Computed values

Li2MnO2 in P-3m1, (0001) surface, 5.2 Å film; PBEsol+U; VBM depth below vacuum 2.52 eV
ordered Sc2Se0.5S2.5, 2D form; r2SCAN+D3(BJ)-ATM (remark: doubtful); VBM depth below vacuum 6.83 eV
ZrSnS4 in P2/m, 2D form, 2L; DFT (LDA); VBM depth below vacuum 6.73 eV
GaAl2P3 in P3m1, (11-20) surface, 5.8 Å film; DFT-PBE; VBM depth below vacuum 5.58 eV
zinc-blende Sn0.5Ge0.5, (110) slab, 6.6 Å thick hydrogen-passivated film; AM05; VBM depth below vacuum 4.53 eV
Y3C2Br in P-3m1, (11-20) surface, 7.2 Å film; HSE06@PBE; VBM depth below vacuum 2.94 eV
SnGeN2 in Ima2, (010) surface, 3.9 Å film; PBE0@PBE; VBM depth below vacuum 5.84 eV
cubic AlSb, (110) slab, 8.8 Å thick layer; SCAN; VBM depth below vacuum 5.09 eV [experimental value: ionisation energy 5.22 eV ((110) face)]
SnSiO4 in P-421m, (100) surface, 9.1 Å film; HSE06+D3(BJ)-ATM; VBM depth below vacuum 8.65 eV
ordered GaP0.4As0.6 in Imm2, (100) slab, 3.9 Å thick layer; WC; VBM depth below vacuum 5.29 eV
NaCoOTe in R3m, (11-20) slab, 9.8 Å thick layer; DFT-PBEsol (remark: doubtful: the cells may differ in a second way, such as a distortion that only some of them made, so their differences needn't come from the stated change); VBM depth below vacuum 4.11 eV
anatase HfO2, (110) slab, 5.7 Å thick layer; AM05; VBM depth below vacuum 6.62 eV
4H-SiC, (10-10) slab, 5.3 Å thick hydrogen-passivated film; DFT (LDA); VBM depth below vacuum 5.07 eV
InSe in R3m, 2D form, number of layers: 1; DFT (LDA); VBM depth below vacuum 6.20 eV
WMoO6 in Amm2, sheet, 1 layer; DFT (LDA) (remark: doubtful); VBM depth below vacuum 8.37 eV
Si2GeSn in Pmma, (100) surface, 4.0 Å film, hydrogen-capped; DFT-PBE; VBM depth below vacuum 4.70 eV
HfTiO4 in C2/m, (001) surface, 7.2 Å film; DFT-PBE; VBM depth below vacuum 7.13 eV
PbFI, sheet, under +1.5% of biaxial strain in its plane; DFT (LDA); VBM depth below vacuum 6.66 eV
ordered ZnS0.5Se0.5 in Cm, (010) slab, 9.7 Å thick layer; HSE06@PBE; VBM depth below vacuum 6.57 eV
SnSi3 in Cmcm, (001) surface, 8.0 Å film, hydrogen-capped; HSE06@PBE; VBM depth below vacuum 5.01 eV
Bi2O2S in I4/mmm, (100) surface, 7.6 Å film; SCAN; VBM depth below vacuum 5.15 eV
Bi2Te2Se in R-3m, sheet, 1 layer; PBE0@PBE; VBM depth below vacuum 6.00 eV
CdCl2, 2D form; DFT (LDA); VBM depth below vacuum 8.13 eV
Mo3SeS5, sheet; DFT-PBE (remark: doubtful); VBM depth below vacuum 5.65 eV
wurtzite AlAs, (11-20) slab, 16.2 Å thick layer; RPBE; VBM depth below vacuum 5.15 eV [experimental value: AlAs (F-43m): ionisation energy 6 eV]
rutile SnO2, (001) slab, 6.4 Å thick layer; PBE0@PBE; VBM depth below vacuum 8.74 eV [experimental value: SnO2 (P42/mnm): ionisation energy 7.9 eV (valence band maximum relative to vacuum)]
TaNbO5 in P21/m, (010) surface, 5.7 Å film; HSE06@PBE; VBM depth below vacuum 7.34 eV
ordered Ga0.5Al0.5As in P3m1, (11-20) slab, 8.0 Å thick layer; DFT-PBEsol; VBM depth below vacuum 5.37 eV
theta-Al2O3, (100) slab, 5.8 Å thick layer; DFT-PBE; VBM depth below vacuum 6.98 eV
TiO2 in Pnma, (001) slab, 13.5 Å thick layer; DFT-r2SCAN; VBM depth below vacuum 6.89 eV [experimental value: TiO2 (P42/mnm): ionisation energy 7.36 eV (single crystal, (001) face, photoelectron spectroscopy)]
In3Al3P3Sb2As in P31m, (10-10) surface, 18.9 Å film; DFT-PBE; VBM depth below vacuum 4.43 eV
RbGeCl3 in P21/m, (100) slab, 10.9 Å thick layer; DFT-PBEsol; VBM depth below vacuum 5.88 eV